At the TPSSh level, WBa3O6 in R-3, rhombohedral shows a calculated band gap of 4.12 eV.
At the HISS level, Pt2NbMg in P4/mmm, tetragonal shows a calculated band gap of 0.00 eV.
At the AM05 level, ZnCd3Ca in I4mm, tetragonal shows a calculated band gap of 0.00 eV.
According to HISS, In4N3As in P3m1, trigonal (-2.4% uniaxial strain parallel to [0001]) has a calculated band gap of 0.00 eV.
At the hybrid DFT (HSE06) level, Cu3AgRh2 in P4/mmm, tetragonal (lattice fixed to that of Rh2AgZn3) shows a calculated band gap of 0.00 eV.
According to AM05, In2B5N4As3 in Cm, monoclinic has a calculated band gap of 0.00 eV.
At the optB88-vdW level, Si2CGe in P-4m2, tetragonal (-0.5% uniaxial strain parallel to [100]) shows a calculated band gap of 0.00 eV.
At the hybrid DFT (HSE06) level, Rb2CsAt3 in P-3m1, trigonal ((0001) plane strained biaxially by -0.5%) shows a calculated band gap of 3.94 eV.
At the hybrid DFT (HSE06) level, Ga5PAs3Sb in R3m (+0.75% uniaxial strain along [11-20]) shows a calculated band gap of 0.37 eV.
At the rVV10 level, Sn2PtCdO6 in Cmmm, orthorhombic (+0.75% uniaxial strain parallel to [001]) shows a calculated band gap of 0.00 eV.
According to hybrid DFT (HSE06), D019 MoRh3 in P63/mmc has a calculated band gap of 0.00 eV.
At the DFT (r2SCAN) level, PtSSe in P2/m, monoclinic shows a calculated band gap of 0.27 eV.
At the HISS level, TiHf3Se5Te3 in P3m1, trigonal (P = 2 GPa) shows a calculated band gap of 0.00 eV.
At the optPBE-vdW level, NiLaGe in P-6m2, hexagonal shows a calculated band gap of 0.00 eV.
According to HSE12s, Sn4S6TeSe in Cm, monoclinic (remark: doubtful) has a calculated band gap of 0.24 eV.
According to M08-HX, Cd3BeS4 in P-43m, cubic ((001) plane strained biaxially by +1%) has a calculated band gap of 4.81 eV.
According to HISS, Lu4Ir2AgAuC2 in I4/mmm (+3.38% shear strain between [100] and [001]) has a calculated band gap of 0.00 eV.
According to r²SCAN+SOC, NiLa2Si in R3m, rhombohedral (lattice fixed to that of La2NiGa) has a calculated band gap of 0.00 eV.
According to hybrid DFT (HSE06), CdBi4Sb4Se in R3m (on the lattice of CdIn4Sb4Se) has a calculated band gap of 0.00 eV.
At the hybrid DFT (HSE06) level, ZnY in Cmcm, orthorhombic shows a calculated band gap of 0.00 eV. Experiment gives ZnY (Pm-3m) a band gap of 0 eV (a metal, no gap).
At the r²SCAN+rVV10 level, BSi2As in I-42d, tetragonal ((001) plane strained biaxially by +0.75%) shows a calculated band gap of 0.22 eV.
According to r²SCAN+D3(BJ), Zn2Pd3Mo in P4/mmm, tetragonal has a calculated band gap of 0.00 eV.
At the hybrid DFT (HSE06) level, GaHg2AgS4 in I-42m, tetragonal ((001) plane strained biaxially by +1%) shows a calculated band gap of 1.17 eV.
According to ωB97X, Ca2RbCl5 in Immm, orthorhombic has a calculated band gap of 11.12 eV.
According to DD-PBE0, Sc2O3 in P63/mmc has a calculated band gap of 5.33 eV. Experimentally, Sc2O3 (Ia-3) has a band gap of 6.0 eV (approximate).
According to RS-DDH, Ba2SiO4 in I4/mmm has a calculated band gap of 5.06 eV.
According to WC, CeSH in P63/mmc (on the lattice of CeSeH) has a calculated band gap of 0.00 eV.
At the r²SCAN+D3(BJ)-ATM level, chalcopyrite SnZnN2 (P = 7.5 GPa) shows a calculated band gap of 0.53 eV.
According to DFT (PBEsol), α-GaN (+2.4% strain along the [11-20] axis, no transverse cell relaxation) has a calculated band gap of 1.72 eV. When unstrained GaN (wurtzite, P63mc) is measured, the band gap is 3.4 eV (optical).
According to DFT (PBEsol), Sc4Pb3O9 in R-3, rhombohedral has a calculated band gap of 2.25 eV.
According to LDA (VWN), AlZnMgBa in F-43m, cubic (P = 1.5 GPa) has a calculated band gap of 0.00 eV.
According to DFT (r2SCAN), CSi7 in R3, rhombohedral has a calculated band gap of 0.00 eV.